Calculated properties

Ge₃Si in P3m1, No. 156, -0.5% uniaxial deformation along [0001]
functional: PET-MAD-S 1.6 (machine-learned potential)
mean atomic volume: 22 Å^3/atom

LiNiAl₂ in Fm-3m, No. 225
functional: PBEsol
mean atomic volume: 12 Å^3/atom

TiSiC₂ in P6₃mc, No. 186
functional: PBE
mean atomic volume: 12 Å^3/atom

Bi₄Se₃ in R-3m, No. 166
functional: PBE
mean atomic volume: 32 Å^3/atom
lab value: volume 30.08 Å³/atom (diffraction)

Na₂TiCl₆ in Fm-3m, No. 225
functional: LDA
mean atomic volume: 22 Å^3/atom

ZnSn₃ in P6₃/mmc, No. 194
functional: MS2
mean atomic volume: 23 Å^3/atom

Y₂Pt₂PSb in R3m, No. 160
functional: MACE-MPA-0 (machine-learned potential)
mean atomic volume: 22 Å^3/atom

Sr2HfPbO6 in Fm-3m
functional: PBE
mean atomic volume: 15 Å^3/atom

GeSi₂N₄ in P2₁/m, No. 11, under biaxial strain of +1% in the (010) plane
functional: PET-OMat-S (machine-learned potential)
mean atomic volume: 11 Å^3/atom

LiNbS₃ in R3c, No. 161, under biaxial strain of +1% in the (0001) plane
functional: PBE
mean atomic volume: 20 Å^3/atom

VAl₃O₆ in R3, No. 146, under biaxial strain of -2% in the (0001) plane
functional: PET-OMat-S+D3(BJ) (machine-learned potential)
mean atomic volume: 9 Å^3/atom

C15 LaNi₂
functional: PBEsol
mean atomic volume: 16 Å^3/atom
lab value: volume 16.80 Å³/atom (diffraction)